- AgCuSr2F8 (Fmmm): HSEsol electron band mass 1.92 mₑ
- NiLa2O2 (I4/mmm): PBEsol (remark: doubtful: the cell's symmetry or starting geometry may have kept it from a lower structure) average volume per atom 17 Å3/atom
- Ga3MgSr (I-4m2): SevenNet-0 (machine-learned potential) (remark: without LO-TO splitting) maximum zone-center phonon frequency (no LO-TO splitting) 191 cm⁻¹
- K2NiF4-type ZnRb2F4: r2SCAN (remark: without LO-TO splitting) maximum zone-center phonon frequency (no LO-TO splitting) 371 cm⁻¹
- MgCN2 (R-3m), -1% uniaxial strain along [0001]: HSE06 calculated electronic band gap 5.2 eV
- RhRuFeGe (F-43m): r2SCAN enthalpy of formation -0.3 eV per atom
- GaWHf (Imma): HSE06 calculated electronic band gap 0.0 eV
- FeCo2PdN (P4/mmm), +2.25% shear strain between [110] and [001]: MACE-MPA-0 (machine-learned potential) (remark: without LO-TO splitting) maximum zone-center phonon frequency (no LO-TO splitting) 421 cm⁻¹
- PdV (P4/nmm), on the lattice of TaPd: r2SCAN ⟨d_NN⟩ 2.680 angstrom, mean V-site bond distance (CN = 14) 2.936 angstrom
- SrMgCu2Ag2 (P-3m1): PET-OMAD-S (machine-learned potential) (remark: without LO-TO splitting) maximum zone-center phonon frequency (no LO-TO splitting) 213 cm⁻¹
- InAuRhY (Pmmm): optB88-vdW average volume per atom 20 Å3/atom
- Hf3CN2 (Immm), on the lattice of Ti3CN2: HSE06 electronic DOS in a window of about ±0.2 eV centered on the Fermi energy 0.180 states/eV per atom
- GdCuMnGe2 (I-4m2), -1.2% biaxial strain in the (100) plane: PBEsol average volume per atom 17 Å3/atom
- In3BSbPAs2 (Cm): r2SCAN density 5.434 g cm⁻³, ⟨d_NN⟩ 2.375 angstrom, lattice constant a 13.61 angstrom, unit-cell parameter b 4.122 angstrom, unit-cell edge length c 7.244 angstrom, conventional unit-cell parameter β 98.41 degrees
- quaternary Heusler SnNiCoMn (F-43m): RPA@PBEsol (remark: doubtful: it includes the strain energy of another functional's geometry) enthalpy of formation -0.2 eV per atom
- Au2TiHf (P4mm), -2.25% biaxial strain in the (001) plane: r2SCAN lattice constant a 3.338 angstrom, unit-cell edge length c 6.378 angstrom, density 14.50 g cm⁻³, ⟨d_NN⟩ 2.769 angstrom, minimum distance from Au to its nearest neighbors 2.719 angstrom, d_max from Au to its first coordination shell 3.338 angstrom
- CuNiLaSi2 (I-4m2): PBEsol ρλ along the c-axis 9.579 10⁻¹⁶ Ω m²
- AlScN2 (P-4m2), +2% biaxial strain in the (110) plane: PBEsol on HSE06 bands + SOC 300 K electron mobility averaged over x, y and z 306.8 cm² V⁻¹ s⁻¹, mean electron mobility in the plane of strain at room temperature 291.4 cm² V⁻¹ s⁻¹, electron mobility μ_⊥ (perpendicular to the strained plane, T = 300 K) 337.7 cm² V⁻¹ s⁻¹, isotropically averaged hole mobility (T = 300 K) 52.52 cm² V⁻¹ s⁻¹, mean μ_p within the strained plane at room temperature 66.85 cm² V⁻¹ s⁻¹, μ_p normal to the strained plane at room temperature 23.88 cm² V⁻¹ s⁻¹
- CsCdP (P63/mmc): GAM lowest optical phonon frequency at Γ (imaginary shown as negative) 20.90 cm⁻¹
- Fr2NaScBr2Cl4 (I4/mmm), on the lattice of Fr2AgScBr2Cl4: PBEsol calculated electronic band gap 3.6 eV
- Cd5PbTe2S4 (P1): SOGGA enthalpy of formation -0.4 eV per atom
- Al2In3Sb5 (I-4m2): r²SCAN+D4 average volume per atom 32 Å3/atom
- Hg2MgSe3 (P63mc): r2SCAN (remark: doubtful) κ_L along the c axis at room temperature 0.492 W m⁻¹ K⁻¹
- HfCu3 (Pm-3m), on the lattice of VCu3: AM05+SOC electronic DOS in a window of about ±0.2 eV centered on the Fermi energy 1.014 states/eV per atom
- AlCuCOCl4 (P-1), -0.5% uniaxial strain along [100]: r²SCAN+D3(BJ) lattice constant a 6.658 angstrom, unit-cell parameter b 6.913 angstrom, unit-cell edge length c 8.493 angstrom, density 2.362 g cm⁻³, ⟨d_NN⟩ 1.847 angstrom, minimum distance from Cu to its nearest neighbors 1.801 angstrom; vs expt.: AlCuCOCl4 (P-1): a = 6.875, b = 7.009, c = 8.736 Å (single crystal, 298 K, single-crystal X-ray diffraction, on the paper's own axes)
- Ta2BaAs2O11 (R-3m), +2.4% biaxial strain in the (11-20) plane, other dimensions held: PBEsol (remark: without LO-TO splitting) maximum zone-center phonon frequency (no LO-TO splitting) 1013 cm⁻¹
- Co3Mo (Pmmn): optPBE-vdW electronic DOS in a window of about ±0.2 eV centered on the Fermi energy 0.903 states/eV per atom, spin polarization near E_F -7.60 %, maximum atom-resolved spin moment 0.792 Bohr magnetons
- PbCd4SeTe4 (I4/mmm): LDA (VWN) electronic DOS in a window of about ±0.2 eV centered on the Fermi energy 0.378 states/eV per atom
- InPtRh2 (P4/mmm): r2SCAN electronic DOS in a window of about ±0.2 eV centered on the Fermi energy 0.727 states/eV per atom, ⟨v_F⟩ 4.506 10⁵ m/s, unscreened plasma energy averaged over polarisation directions 5.672 eV, ab-plane unscreened plasma frequency 5.504 eV, ħω_p,c 5.995 eV, (ρλ)_avg over directions 8.714 10⁻¹⁶ Ω m²
- SiGeC3 (Cm): HSE06 calculated electronic band gap 1.5 eV
- Ac2SeSTe (P3m1): HSE06 calculated electronic band gap 2.9 eV
- In2Co (P4/mmm): WC electronic DOS in a window of about ±0.2 eV centered on the Fermi energy 0.685 states/eV per atom, ⟨v_F⟩ 4.774 10⁵ m/s